We ran DFT-PBEsol on AuPTe [Cm] (+2.4% uniaxial strain along [010], other dimensions held) (remark: doubtful: the k-mesh, or the interpolation on it, may be too coarse) and found that its density of states within about 0.2 eV of the Fermi level is 0.305 states/eV per atom.
We ran PET-OMat-S (machine-learned potential) on Ba2FeIr4Ge3 [P-4m2, no. 115] and found that its formation energy is -0.4 eV per atom.
When C5H5FIN [P2_1/m, no. 11] is calculated with HSE06+D3 (remark: doubtful), the hole mass (harmonic mean over directions) is 2.329 m_e.
We ran DFT-HSE06 on Ta2Nb7 [C2/m, no. 12] and found that its formation energy is 0.0 eV per atom.
We ran DFT-r2SCAN on LaPdSi2 [Cmcm] (+1.5% biaxial strain in the (001) plane) and found that its density of states within about 0.2 eV of the Fermi level is 0.386 states/eV per atom, its energy relative to the unstrained cell is 4.755 meV/atom and its mean in-plane stress, positive in tension is 2.574 GPa.
We ran HISS on CdLa2MnO6 [R3, no. 146] (R3 chemical order, 57% hetero-pairs) and found that its largest spin moment on one atom is 2.814 μB.
When TlF [Pbcm, no. 57] is calculated with r²SCAN+rVV10, the volume is 20 Å³ per atom. In the lab, it shows a volume of 21.68 Å³/atom (diffraction).
We ran DFT-r2SCAN on CaCu4In [F-43m, no. 216] (external pressure of 4 GPa) and found that its volume is 15 Å³ per atom.